Calculated properties

## orthorhombic Au3K2 (No. 71), biaxially strained by +3.6% in the (001) plane
DFT-r2SCAN results
volume: 28.3 Å³/atom
experiment: unstrained Au3K2 (Immm): volume 27.04 Å³/atom (diffraction)

## tetragonal ordered W0.5Mo0.5O3 (No. 123), P = 2.5 GPa
PET-OMat-S (machine-learned potential) results
volume: 14.0 Å³/atom

## half-Heusler NiScSb
DFT-HSE06 results
theoretical band gap: 0.40 eV
experiment: band gap 0.38 eV (Arrhenius fit of resistivity)

## PdNi (R-3m)
EAM (force field) results
volume: 13.2 Å³/atom

## tetragonal ordered Sn0.5Ge0.5O (No. 129)
LDA (VWN) results
theoretical band gap: 0.87 eV

## rhombohedral Mn3Pb2O8 (No. 166)
PBE+U results
largest spin moment on one atom: 3.210 μB

## NiW (P4/mmm)
DFT (LDA) results
bulk modulus: 305 GPa

## SnGe (F-43m)
DFT (LDA) results
density of states within about 0.2 eV of the Fermi level: 0.042 states/eV per atom
energy relative to the P3m1 structure: -50.18 meV/atom

## hexagonal ordered In0.5Ga0.5Se (No. 187)
HSE06@PBE results
theoretical smallest direct gap: 1.064 eV

## InGaS2 (P63mc)
r2SCAN+rVV10 results
remark: without LO-TO splitting
highest zone-center phonon: 330 cm-1

## orthorhombic AgYSTe (No. 25), biaxially strained by +2% in the (001) plane
GW (G0W0 from PBEsol) results
theoretical band gap: 0.84 eV

## Ba2YTaO6 (P4/mmm), +2% uniaxial strain along [110], other dimensions held
DFT-PBEsol results
remark: doubtful
hole mass (harmonic mean over directions): 0.701 m_e

## hexagonal FeCo (No. 187)
DFT-PBE results
remark: doubtful
volume: 10.2 Å³/atom
experiment: FeCo (Pm-3m): volume 11.66 Å³/atom (diffraction)

## trigonal Mn2Pd (No. 164)
DFT (LDA) results
remark: not the ground state
density of states within about 0.2 eV of the Fermi level: 1.394 states/eV per atom
mean Fermi velocity: 2.437 10⁵ m/s
spin polarisation near the Fermi level: 16.61 %
largest spin moment on one atom: 3.279 μB

## rhombohedral ordered Cd0.5Zn0.5O (No. 160)
PBEsol0 results
theoretical smallest direct gap: 1.929 eV

## orthorhombic W2C (No. 58)
r2SCAN+SOC results
volume: 12.4 Å³/atom